rhombohedral LaRbS2 in R-3m by TASK (remark: doubtful) -> calculated band gap 4.02 eV; vs experiment: LaRbS2 (R-3m): optical gap = 3.84 eV (at room temperature, from photoluminescence excitation spectra, on an Eu-doped single crystal)
La4MgAgPb2 in P4/mmm, 1 + 1 superlattice by DFT (PBEsol) -> calculated band gap 0.00 eV
CsK2Au3As2 in R-3m by DFT (PBEsol) -> electron effective mass 0.18 electron masses
CoPtNi in P-6m2 by DFT (r2SCAN) -> density of states within about 0.4 eV of the Fermi level 0.975 states/eV per atom, spin polarisation near the Fermi level -72.82 %, largest spin moment on one atom 2.221 μB
monoclinic ordered Hf0.5Ti0.5CoB3 in C2/m, 2/2 superlattice by vdW-DF2 -> density of states within about 0.4 eV of the Fermi level 0.328 states/eV per atom
tetragonal AgInAu8La2 in P-4m2, 1/1 superlattice by PET-OMat-S (machine-learned potential) -> volume 21.3 Å³ per atom
tetragonal ordered Hf0.5Zr0.5NiSi2 in P4mm by PBEsol+DMFT -> largest lasting moment of a d shell in the paramagnet 0.087 μB, largest instantaneous moment of a d shell 0.992 μB, mass enhancement of the quasiparticles 1.144
Ba2GaNbO6 in Fm-3m by hybrid DFT (HSE06) -> calculated band gap 4.93 eV
hexagonal CuCeSi in P63/mmc by DFT (PBEsol) -> density of states within about 0.4 eV of the Fermi level 2.767 states/eV per atom, spin polarisation near the Fermi level 47.71 %, shear modulus (Hill average) 52.38 GPa, Young's modulus (Hill average) 132.9 GPa, elastic constant C11 187.3 GPa, elastic constant C12 53.08 GPa
InSb2Se, sheet, parallel bilayer, Sb-on-Se stacking by HSE06+D3(BJ) (remark: doubtful) -> work function 5.35 eV
monoclinic ordered Ta0.5Nb1.5CoNi in Cm, 2/2 superlattice by SevenNet-l3i5 (machine-learned potential) -> volume 14.2 Å³ per atom
rhombohedral ordered AgInSe0.5S0.5Te in R3m, 1/1 superlattice by MS-PBEl -> calculated band gap 0.00 eV